First-principles data

According to vdW-DF3-opt2, a neutral vacancy on the oxygen sublattice (V_O) in AlY3O [Pm-3m] (40-atom cell) has a mean density of states in a window of roughly ±0.4 eV centred on EF of 0.614 states/eV per atom.

According to MACE-MPA-0 (machine-learned potential), a neutral vacancy on the palladium sublattice (V_Pd) in PdY4S2 [Cmcm] (28-atom cell, from the pure elements) has a defect formation enthalpy ΔHf of 2.41 eV.

At the DFT (PBEsol) level, NbHf2Ge [P4/mmm] shows a ΔEf of -0.38 eV atom⁻¹.

According to r2SCAN meta-GGA, Ti4C2GeSn [P-6m2] has a ΔEf of -0.88 eV atom⁻¹.

According to PET-OMat-S (machine-learned potential), the (010) surface plane of Tl2Li3Br5 [C2/m] (4.2 Å film) has a surface energy γ of 0.11 J/m2.

According to r2SCAN meta-GGA, the (001) surface plane of Mn2Ti7 [C2/m] (17.9 Å film) has a mean nearest-neighbor separation of 2.513 angstrom, a film thickness t from the outermost nuclear positions of 16.46 angstrom and a shortest nearest-neighbor distance of 2.413 angstrom.

According to r2SCAN meta-GGA, a neutral Na vacancy (next to 2 Cl and 4 H) in Na5HCl4 [I4/mmm] (30-atom cell) has a net spin magnetic moment per cell of 1 μB.

At the DFT (PBEsol) level, the (11-20) surface plane of CoFe3Mn3 [R3m] (6.1 Å film) (remark: not the ground state; doubtful) shows a mean density of states in a window of roughly ±0.2 eV centred on EF of 1.237 states/eV per atom, a spin polarisation near the Fermi level of -4.10 % and a highest spin magnetic moment among all atomic sites of 3.009 μB.

According to PBEsol+DMFT, zinc on the iron site (Zn_Fe) in Heusler GaCo2Fe (1 in 8) has a highest long-lived on-site d-electron moment in the paramagnetic (PM) phase of 2.570 μB and a max. instantaneous d moment of 2.778 μB.

According to r²SCAN+SOC, the (11-20) surface plane of Bi2YLa [R-3m] (9.1 Å film) has a mean density of states in a window of roughly ±0.2 eV centred on EF of 0.227 states/eV per atom.

At the HSE06 hybrid DFT level, the (110) surface plane of Ag8Sb [I4/mmm] (12.3 Å film) shows a mean density of states in a window of roughly ±0.2 eV centred on EF of 0.254 states/eV per atom.

According to r2SCAN meta-GGA, zinc-blende cadmium(II) selenide has an atomic volume of 28.9 Å³ per atom. Experiment gives CdSe (P63mc) a volume of 28.05 Å³/atom (diffraction).